DFT results

| crystal | symmetry | case | theory | remark | calculated band gap [eV] | measured |
|---|---|---|---|---|---|---|
| Ta2SiC | Immm, No. 71 | - | HISS | - | 0.00 | - |
| Ga9NAs8 | P31m, No. 157 | +2.4% biaxial strain in the (10-10) plane | HSE03 | - | 0.00 | - |
| YNbO4 | F-43m, No. 216 | - | HSE06 | - | 6.14 | YNbO4 (monoclinic fergusonite, C2/c): band gap 4.56 eV (powder, 300 K, diffuse reflectance) |
| Cu4ZnGe2 | P4/mmm | - | optB88-vdW | - | 0.00 | - |
| Y2Si3Ge | C222_1, No. 20 | - | r2SCAN | - | 0.00 | - |
| La3ZnCd2 | P4/mmm, No. 123 | - | LDA | - | 0.00 | - |
| KNaBa2Br6 | R3, No. 146 | +1.5% biaxial strain in the (0001) plane | GW (G0W0@r²SCAN) | - | 7.02 | - |
| HfNi2Si2 | I4/mmm, No. 139 | - | HSE12s | - | 0.00 | - |
| CoGe2 | Pnnm, No. 58 | on the lattice of IrGe2 | HSE06 | - | 0.00 | unstrained CoGe2 (phase not stated): band gap 0 eV (metallic, no gap) |
| BAl3SbAs3 | P3m1, No. 156 | - | HSE06 | - | 0.00 | - |
| MgCdHg2S4 | I-42m, No. 121 | - | WC | - | 0.68 | - |
| scheelite ScVO4 | - | - | evGW0@r²SCAN | - | 4.57 | ScVO4 (I41/amd): optical gap 3.49 eV (77 K, lowest band of the luminescence excitation spectrum) |
| Ba2Sr2CuPdO4Se2 | I-4m2, No. 119 | - | PBEsol+DMFT | - | 0.46 | - |
| CuAu-ordered GaAlN2 | P-4m2, No. 115 | at 12 GPa | LDA | - | 3.27 | - |
| Ta2Re2S7Se | P3m1, No. 156 | - | r²SCAN-L | - | 0.00 | - |
| KInS2 | I-4m2, No. 119 | - | HSE06 | - | 2.65 | - |
| SrBi2S6 | P-31m | +2% uniaxial strain along [1-100] | mBEEF | - | 0.28 | - |
| half-Heusler TaPtGa | - | +2% uniaxial strain along [110] | rMGGAC | - | 1.23 | - |
| SrAl2Bi2 | P6_3/mmc, No. 194 | - | HSE06 | - | 0.00 | - |
| ZrSn2S3Se3 | P3m1, No. 156 | +1.5% uniaxial strain along [11-20] | sX-LDA | - | 1.00 | - |
| Sc2CoIn | Cmmm, No. 65 | - | HSE06 | doubtful: it relaxed to a cell whose proportions differ from the given one's by over 8% | 0.00 | - |
| LiNbO3-type ZnSnO3 | R3c | +2.25% uniaxial strain along [0001] | HSE06 | - | 3.01 | unstrained ZnSnO3 (R3c): band gap 3.4 eV |
| Ba2PtSe | R-3m | - | evGW0@r²SCAN | - | 2.42 | - |
| tetragonal VIr | - | - | TPSS | - | 0.00 | - |